DFT results

Task: estimate the PET-OMat-S (machine-learned potential) result for monoclinic Ni₂Pt [#10] (+0.5% biaxial strain in the (001) plane).
Answer: average volume per atom 12.7 A^3/atom

In experiments on ZrAl3 (I4/mmm), the volume is 17.28 Å³/atom (diffraction).
Q: What does PET-OMat-S (machine-learned potential) give for D023 zirconium trialuminide?
A: The average volume per atom is 17.5 A^3/atom.

Task: estimate the MACE-MPA-0 (machine-learned potential) result for rhombohedral Co₇Mo₃Nb₂W [#160].
Answer: average volume per atom 13.1 A^3/atom

Q: What does MACE-MPA-0 (machine-learned potential) give for trigonal AlScBN₃ [#156]?
A: The average volume per atom is 10.2 A^3/atom.

Task: estimate the rigid-ion Morse (force field) result for rhombohedral ZrAl₂BaO₆ [#155].
Answer: average volume per atom 10.9 A^3/atom

Task: estimate the SevenNet-0 (machine-learned potential) result for Li2PbGeS4 [I-4] (-2% biaxial strain in the (001) plane).
Answer: average volume per atom 24.2 A^3/atom

In the lab, Ag (Fm-3m) shows a volume of 16.87 Å³/atom (diffraction).
Q: What does GGA-PBE give for Ag [Fm-3m]?
A: The average volume per atom is 17.8 A^3/atom.

Q: What does EAM (force field) give for hexagonal CuCo [#187]?
A: The average volume per atom is 11.5 A^3/atom.

Task: estimate the MACE-MPA-0+D3(BJ) (machine-learned potential) result for trigonal Zn₃Hg₃S₅Se [#156] (+1% biaxial strain in the (0001) plane).
Answer: average volume per atom 23.4 A^3/atom

Task: estimate the GGA-PBEsol result for PtPb3S4 [Cmmm].
Answer: average volume per atom 23.8 A^3/atom

Task: estimate the GGA-PBEsol result for GeSiCSn [Cm] (-0.75% biaxial strain in the (001) plane).
Answer: average volume per atom 17.8 A^3/atom

Q: What does GFN1-xTB (tight binding) give for trigonal WSSe [#164] (+1.2% biaxial strain in the (0001) plane)?
A: The average volume per atom is 18.3 A^3/atom.

Task: estimate the GGA-PBE result for rhombohedral B₂NP [#160] (+2% biaxial strain in the (0001) plane).
Answer: average volume per atom 9.2 A^3/atom

When GeO2 (P42/mnm) is measured, the volume is 9.26 Å³/atom (diffraction).
Q: What does DFT-LDA give for monoclinic germanium oxide [#15]?
A: The average volume per atom is 14.3 A^3/atom.

Task: estimate the GGA-PBEsol result for orthorhombic VGaCs₄As₄ [#23].
Answer: average volume per atom 34.8 A^3/atom

Experiment gives HMnO2 (Pnma) a volume of 8.72 Å³/atom (diffraction).
Task: estimate the DFT-LDA result for monoclinic HMnO₂ [#14].
Answer: average volume per atom 6.8 A^3/atom

When HfO2 (P21/c) is measured, the volume is 11.53 Å³/atom (diffraction).
Task: estimate the WC result for monoclinic hafnium dioxide.
Answer: average volume per atom 11.4 A^3/atom

When unstrained PtSi (Pnma) is measured, the volume is 14.79 Å³/atom (diffraction).
Q: What does DFT-LDA give for orthorhombic PtSi [Pnma] (+3% uniaxial strain along [001])?
A: The average volume per atom is 14.9 A^3/atom.

Task: estimate the PBE+U result for PdMn3O7 [P21/m].
Answer: average volume per atom 11.1 A^3/atom

Q: What does MACE-MPA-0 (machine-learned potential) give for BaMgSe2 [R-3m] (at 6 GPa)?
A: The average volume per atom is 25.6 A^3/atom.

Task: estimate the PET-OMat-S (machine-learned potential) result for trigonal Ti₂ZrN₃ [#164] (P-3m1 order with 17% unlike pairs).
Answer: average volume per atom 10.5 A^3/atom

Q: What does PET-OMat-S (machine-learned potential) give for cubic Ru₃Ge [#221]?
A: The average volume per atom is 14.2 A^3/atom.

Task: estimate the PET-OMat-S (machine-learned potential) result for orthorhombic Ta₁₀Ge₃Si₃ [#42] (+2% uniaxial strain along [001]).
Answer: average volume per atom 16.6 A^3/atom

In experiments on unstrained CdO (Fm-3m), the volume is 12.95 Å³/atom (diffraction).
Q: What does DFT-LDA give for zinc-blende cadmium monoxide (+1.5% biaxial strain in the (001) plane)?
A: The average volume per atom is 15.9 A^3/atom.

Q: What does GGA-PBE give for rhombohedral Hg₆AgAu [#166]?
A: The average volume per atom is 25.7 A^3/atom.

As measured, unstrained SiO2 (C2/c) has a volume of 17.22 Å³/atom (diffraction).
Task: estimate the GGA-PBEsol result for SiO2 [C2/c] (-1.6% uniaxial strain along [001]).
Answer: average volume per atom 14.8 A^3/atom

Q: What does GGA-PBE give for G-phase Co₁₆Ta₆Ge₇?
A: The average volume per atom is 12.6 A^3/atom.

Q: What does SevenNet-l3i5 (machine-learned potential) give for tetragonal FeMnGe₄ [#97] (+1% biaxial strain in the (100) plane)?
A: The average volume per atom is 14.7 A^3/atom.

Q: What does PBE+U give for tetragonal Fe₃ScCa₂O₈ [#123]?
A: The average volume per atom is 12.1 A^3/atom.

Q: What does PET-OMat-S (machine-learned potential) give for tetragonal Ga₂MgGeN₄ [#82] (+1.5% biaxial strain in the (001) plane)?
A: The average volume per atom is 12.1 A^3/atom.

As measured, GaInO3 (P63/mmc) has a volume of 11.42 Å³/atom (diffraction).
Task: estimate the rSCAN result for monoclinic GaInO₃ [#12].
Answer: average volume per atom 11.5 A^3/atom

In experiments on CaFCl (P4/nmm) at ambient pressure, the volume is 17.23 Å³/atom (diffraction).
Task: estimate the GGA-PBEsol result for rorisite (CaFCl) [#129] (at 10 GPa).
Answer: average volume per atom 14.8 A^3/atom